Simulation summary

formula  symmetry  system  method  remark  volume [Å3/atom]  observed
CaAg₆Pb₂  P4/mmm  -  HSEsol+SOC  -  21.5  -
Fe₃Co₂Al₃  R3m  -  MACE-MPA-0 (machine-learned potential)  -  11.8  -
CdI2-type SiS₂  -  -  DFT (LDA)  -  17.4  SiS2 (I-42d): volume 21.34 Å³/atom (diffraction)
Ge  P4₃2₁2  -  GFN1-xTB (tight binding)  -  22.4  volume 20.45 Å³/atom (diffraction)
Ge₆SSe₂Te₃  C2/m  at 1 GPa  DFT (r2SCAN)  -  23.5  -
Ca₂NiN₂  C2/m  +1% uniaxial strain along [010]  HISS  -  15.2  unstrained Ca2NiN2 (I4/mmm): volume 15.56 Å³/atom (297 K, diffraction)
HfZrSnS₆  P3m1  -  DFT-PBEsol  -  20.9  -
ZrSnTe₄  Cmc2₁  +1.5% uniaxial strain along [010]  PET-OMat-S+D3(BJ) (machine-learned potential)  -  30.5  -
Se₂S  P2₁  -3.6% biaxial strain in the (001) plane  rev-vdW-DF2  doubtful: it relaxed to a cell whose proportions differ from the given one's by over 8%  24.1  -
NbNO2F6  C2/m  at 1 GPa  PET-OMAD-S+D3(BJ) (machine-learned potential)  -  13.2  -
La₄AlSbSe₂  P2/m  -  HISS  -  31.3  -
LaTaN2O  Fmmm  +0.75% biaxial strain in the (001) plane  hybrid DFT (HSE06)  -  13.1  -
C6H8O5  P2/c  at 2 GPa  MACE-MPA-0+D3(BJ) (machine-learned potential)  -  8.2  C6H8O5 (P2/c) at ambient pressure: volume 8.54 Å³/atom (203 K, diffraction)
Ba₂AgAuTe₂F₂  P4̄m2  -  DFT (LDA)  -  22.8  -
β-Li3TaO4  C2/c  -  DFT (r2SCAN)  -  9.3  volume 9.43 Å³/atom (293 K, diffraction)
In2Al4As5Sb  P3m1  -  PET-MAD-S 1.6 (machine-learned potential)  -  25.8  -
MgZnSiO4  Cm  -  DFT (r2SCAN)  -  10.2  -
KUCuS₃  Cmcm  -  DFT (r2SCAN)  -  23.9  volume 23.66 Å³/atom (293 K, diffraction)
Sc₂PSbO₈  Cmmm  -  DFT (r2SCAN)  -  10.7  -
HfScIr₂  Fm3̄m  -  DFT-PBEsol  -  16.7  -
Co₅Al₇  Amm2  -  MEAM (force field)  -  13.0  -
AgCu₇  P6̄m2  at 12 GPa  DFT (r2SCAN)  -  12.5  -
TiTaCo₃Ir  R3m  -  DFT-PBEsol  -  12.9  -
Ba₂PtNi₃  R3̄m  -  SG4  -  17.9  -